First-principles data

[DFT-PBEsol] Fe2CoNi2 [R-3m]: density of electronic states g(E) within roughly 0.2 eV on either side of the Fermi level = 1.222 states/eV per atom, DOS spin polarization near EF = -48.27 %, largest single-site spin moment (m_max) = 2.383 μ_B
[SevenNet-l3i5 (machine-learned potential)] ordered MgGe0.5Si0.5O3 [Cc], +3.6% uniaxial strain along [010]: strain energy Es = 4.377 meV/atom, uniaxial stress σ (positive in tension) = 3.223 GPa
[MACE-MPA-0 (machine-learned potential)] eskolaite (Cr2O3), -1% biaxial strain in the (10-10) plane: strain energy Es = 2.162 meV/atom, average in-plane stress (tensile positive) = -3.426 GPa
[DFT-PBEsol] BiCaI [Fmmm], at 4 GPa (remark: doubtful): density of electronic states g(E) within roughly 0.2 eV on either side of the Fermi level = 0.213 states/eV per atom
[PET-OMat-S (machine-learned potential)] HCoO2 [Cmcm]: V/N = 7.7 Å³/atom [expt.: HCoO2 (P63/mmc): volume = 7.77 Å³/atom (diffraction)]
[SevenNet-0 (machine-learned potential)] orthorhombic B2Os, at 12 GPa: V/N = 9.0 Å³/atom [expt.: B2Os (Pmmn) at ambient pressure: volume = 9.18 Å³/atom (diffraction)]
[DFT (r2SCAN)] ordered SrHf0.5Ti0.5O3 [P4/mmm], +1% uniaxial strain along [100]: V/N = 13.0 Å³/atom
[DFT-PBE] B2 ClCs, -0.75% biaxial strain in the (001) plane: mean electronic dielectric constant ε∞ = 2.766, long-wavelength index of refraction (isotropic average) = 1.663, ne − no = 0.002 [expt.: unstrained ClCs (8-coordinated Cs, Pm-3m): refractive index = 1.642 (at 589 nm); unstrained ClCs (Pm-3m): electronic permittivity = 2.6 (table mostly at 300 K)]
[r²SCAN+D3(BJ)] ordered ZnIn0.5Al1.5O4 [R-3m]: electron band mass = 0.33 m₀
[SCAN] TiSiC2 [R3m] (remark: doubtful: it includes the strain energy of another functional's geometry): ΔEf = -0.21 eV per atom
[PBE+D3(BJ)] ordered In0.125Ga0.875Se [P3m1], -3% biaxial strain in the (0001) plane: strain perpendicular to the (0001) plane = 1.840 %
[PBE+D3(BJ)] GeSi2O6 [C222], at 6 GPa: V/N = 13.9 Å³/atom
[RPBE] ordered Ba0.5Sr0.5TiO3 [Amm2], on the lattice of BaCaTi2O6: electron band mass = 0.86 m₀
[MACE-MPA-0 (machine-learned potential)] FeCo2PdNi4 [P-4m2] (remark: without LO-TO splitting): highest-frequency Γ mode without LO–TO splitting = 241 1/cm
[DFT (LDA)] ordered Sn0.25Si0.75O2 [C2/m]: calculated direct band gap = 3.320 eV
[PET-MAD-S 1.6+D3(BJ) (machine-learned potential)] stannite-type CuInSe4Zn2, at 0.5 GPa: V/N = 23.1 Å³/atom
[DFT-PBE] ordered GeS0.5Se0.5 [P21/m]: hole effective mass (harmonic mean over directions) = 0.474 m₀
[rev-vdW-DF2] ordered W0.5Mo0.5SeTe [P3m1]: unit-cell parameter a = 3.418 Å, c-axis length = 13.59 Å, density ρ = 8.369 g/cm3, mean nearest-neighbour (NN) spacing = 2.613 Å, shortest Se nearest-neighbour distance = 2.556 Å, first-shell Se bond distance (max.) = 2.562 Å
[r²SCAN+rVV10] As2Cl2ScV [Pm]: electron band mass = 5.35 m₀
[DFT-PBEsol] Ba2NdO6Pa [Fm-3m]: ΔEf = -3.28 eV per atom
[DFT-PBE] rutile NbO2 (remark: without LO-TO splitting): highest-frequency Γ mode without LO–TO splitting = 612 1/cm
[DFT-PBEsol] AsCr4LiO8 [I-4m2], +1% biaxial strain in the (001) plane: calculated bandgap = 0.62 eV
[DFT (r2SCAN)] CuLaOS [P4/nmm]: unit-cell parameter a = 3.976 Å, c-axis length = 8.529 Å, density ρ = 6.170 g/cm3, mean nearest-neighbour (NN) spacing = 2.381 Å [expt.: a = 3.996, c = 8.517 Å (powder, X-ray diffraction), density = 6.14 g/cm³ (measured density)]
[MACE-MPA-0+D3(BJ) (machine-learned potential)] N8SiZr5 [R-3m]: lowest optical-branch frequency at the BZ center (negative for an imaginary mode) = 50.49 1/cm
[DFT-PBE] LaCuOSe [P4/nmm], +1% biaxial strain in the (001) plane: lowest optical-branch frequency at the BZ center (negative for an imaginary mode) = 37.42 1/cm, mean electronic dielectric constant ε∞ = 8.137, long-wavelength index of refraction (isotropic average) = 2.853
[DFT-PBE] Ge2OTeTi2 [P4mm]: V/N = 17.0 Å³/atom
[DFT (LDA)] WNbCN [P4/mmm]: calculated bandgap = 0.00 eV
[DFT-PBEsol] Zn3Se2Te [P-3m1] (remark: without LO-TO splitting): highest-frequency Γ mode without LO–TO splitting = 172 1/cm
[DFT-PBE] YFe3AlSi [P63/mmc]: density of electronic states g(E) within roughly 0.4 eV on either side of the Fermi level = 0.767 states/eV per atom, DOS spin polarization near EF = -39.32 %, largest single-site spin moment (m_max) = 1.732 μ_B
[SCAN] ordered Sr0.5Ca0.5ZrO3 [Fm-3m]: electron band mass = 0.52 m₀
[DFT (LDA)] orthorhombic CaHfO3 [Pnma]: calculated direct band gap = 4.462 eV
[Stillinger-Weber (force field)] ordered CdSe0.5Te0.5 [R3m], +1% biaxial strain in the (0001) plane: strain energy Es = 1.789 meV/atom, average in-plane stress (tensile positive) = 0.923 GPa